HSE06 run on RbBi2BrF6 [P-3m1, no. 164] finished: calculated E_g^dir = 5.17 eV
r2SCAN run on Y3Mg3BeSi2 [P-62m] finished: volume = 21.1 Å³ per atom
r2SCAN run on RhPtAs (rhodium platinum arsenide) [Pnma, no. 62] finished: calculated density = 13.30 g/cc, energy above the convex hull of competing phases = 97 meV/atom, cohesive energy E_c = 4.98 eV/atom, density of states at the Fermi energy = 0.18 per eV per atom
r2SCAN run on MgTiCo4B4 (magnesium titanium cobalt boride) [P4/mmm, no. 123] finished: compression modulus = 217 GPa
G0W0 from r2SCAN run on SrO2 (strontium oxide) [I4/mmm, no. 139], start: r²SCAN finished: smallest direct quasiparticle gap from G0W0 on top of r2SCAN = 5.92 eV, offset of the smallest direct gap above the band gap in G0W0 starting from r2SCAN = 0.00 eV
r2SCAN run on Li3Mn7Cu3P7 (lithium manganese copper phosphide) [Cm, no. 8] finished: calculated density = 4.14 g/cc, cohesive energy E_c = 3.68 eV/atom, density of states at the Fermi energy = 0.226 per eV per atom
r2SCANh run on SrCuTeF [P4/nmm, no. 129] finished: ΔE_f = -2.18 eV/atom
r2SCAN run on KHgF3 (potassium mercury fluoride) [Pm-3m, no. 221] finished: ΔE_f = -2.12 eV/atom
HSE06 run on Al3O4F [R-3, no. 148] finished: calculated bandgap = 8.26 eV
r2SCAN+U run on FeOCl [Pca21] finished: calculated density = 2.78 g/cc [observed: FeOCl (Pmmn): density = 3.606 g/cm³ (single crystal, X-ray density)]
r2SCAN run on BaGeO2 [C2/c] finished: calculated bandgap = 2.51 eV
r2SCAN+U run on V2F7 (vanadium fluoride) [C2/c, no. 15] finished: volume = 14.3 Å³ per atom
HSE06 run on K3P11 (potassium phosphide) [Pbcn, no. 60] finished: calculated bandgap = 2.75 eV
PBEsol run on NaTl3 [Pm-3m] finished: ω_log = 4.5 meV, clean-limit London penetration depth = 38 nm, clean-limit coherence length = 117 nm, relative width of the superconducting gap distribution on the Fermi surface = 18 %, λ_ep⟨(ħω)²⟩ = 41 meV²
r2SCAN run on HgMn2O4 (mercury manganese oxide) [I41/amd, no. 141] finished: ΔE_f = -1.58 eV/atom
r2SCAN+rVV10 run on CsScSi2O5(OH)2 [P21] finished: calculated density = 3.38 g/cc, energy above the convex hull of competing phases = 45 meV/atom, cohesive energy E_c = 5.67 eV/atom
r2SCAN+rVV10 run on SnTaF7 [P21] finished: ΔE_f = -3.18 eV/atom
GW (G0W0 from r2SCAN) run on β-Ga2Se3 [Cc, no. 9] finished: calculated bandgap = 2.48 eV [observed: band gap = 2.04 eV (β, 77 K, indirect, electroabsorption)]
r2SCAN run on NdAlH6 (neodymium aluminum hydride) [R-3, no. 148] (remark: 4f levels left out) finished: calculated E_g^dir = 3.34 eV
r2SCAN+rVV10 run on Eu4Cl7F [Pmn21, no. 31] finished: volume = 23.0 Å³ per atom
r2SCAN run on TcClF3 [P-4c2] finished: net magnetization = 0.00 μB per atom
r2SCAN run on Sc-W compound ScW7 [Im-3m, no. 229] finished: net magnetization = 0.00 μB per atom
r2SCAN run on Ta2V3Al [P63/mmc] finished: ΔE_f = -0.18 eV/atom
r2SCAN+D4 run on BF3 [P3121] finished: volume = 12.8 Å³ per atom [observed: BF3 (P-1): volume = 14.54 Å³/atom (diffraction)]
PBE0 run on K2C3O4F6 [Pnnm] finished: calculated bandgap = 8.40 eV
r2SCAN run on NaCo3Se6 (sodium cobalt selenide) [Cm, no. 8] finished: volume = 22.0 Å³ per atom
the Hubbard-I limit (on PBEsol, with multiplets scaled to measurement) run on Sm-Mg-Cu compound SmMgCu [P-62m, no. 189] finished: position of the empty 4f level relative to E_F = 0.73 eV, rare-earth valence (Hubbard-I) = 3
r2SCAN run on RuOsVO6 (ruthenium osmium vanadium oxide) [P42nm, no. 102] finished: net magnetization = 0.21 μB per atom
r2SCAN run on Ba8Ta3V3O23 (barium tantalum vanadium oxide) [R3m, no. 160] finished: ΔE_f = -3.22 eV/atom
HSEsol run on NaLiBa2P2 [Ibam] finished: volume = 25.8 Å³ per atom
r2SCAN run on Li14N5 [C2] finished: calculated density = 1.27 g/cc, energy above the convex hull of competing phases = 44 meV/atom, cohesive energy E_c = 2.82 eV/atom, density of states at the Fermi energy = 0.24 per eV per atom
r2SCAN+rVV10 run on RaBiO2I [Cmcm, no. 63] finished: compression modulus = 38 GPa